DFT results

Compound	Space group	System	Method	Remark	Result	lab value
C4O2Se4	P21/c	on the lattice of C4O2S4	HSE06+D3	-	theoretical electronic band gap 3.41 eV	-
ZrSSe	Cm, No. 8	-	HSE06+D3(BJ)	-	theoretical electronic band gap 0.88 eV	ZrSSe (P-3m1): band gap 1.46 eV (single crystal, n-type, approximate)
Ta3LuO9	Pnma, No. 62	-	DFT (r2SCAN)	-	mass density 9.608 g/cm³; mean NN distance 1.987 Å; a 6.365 Å; unit-cell parameter b 7.535 Å; cell length c 12.42 Å; average distance from the Lu site to its 9 nearest neighbors 2.398 Å	-
K2MoF6	P-3m1	-	WC+SOC	-	density of states within about 0.2 eV of the Fermi energy 0.818 states/eV per atom; max. atomic spin moment ms 1.204 μB	-
lanthanum gallate	Imma, No. 74	-	DFT (r2SCAN)	-	V/N 11.8 Å3/atom	LaGaO3 (Pnma): volume 11.74 Å³/atom (diffraction)
TaRb3SeTe3	R3m, No. 160	-	DFT (PBEsol)	without LO-TO splitting	maximum zone-center phonon frequency (no LO-TO splitting) 280 cm⁻¹	-
Pt3Co2	C2/m, No. 12	-	AM05	-	magnetic moment 0.95 μB/atom	-
Sn4Ge3Si3	Imm2	-1.5% biaxial strain in the (001) plane	DFT-LDA	-	density of states within about 0.2 eV of the Fermi energy 0.043 states/eV per atom; strain energy 4.238 meV per atom; mean in-plane stress σ∥ (positive = tensile) -1.808 GPa	-